Calculated properties

We ran OFR2 on L21 Co₂FeSn and found that its mean atomic volume is 13.0 Å³/atom.
When K3TlZn2Si2Te8 in P222 is calculated with HSE, the mean atomic volume is 32.2 Å³/atom.
We ran r²SCAN on Li₂BeSiO₄ in I4̄ and found that its mean atomic volume is 8.8 Å³/atom. When Li2BeSiO4 (Pc) is measured, the volume is 8.88 Å³/atom (diffraction).
We ran r²SCAN on BaAgTiSbO6 in F-43m and found that its mean atomic volume is 12.5 Å³/atom.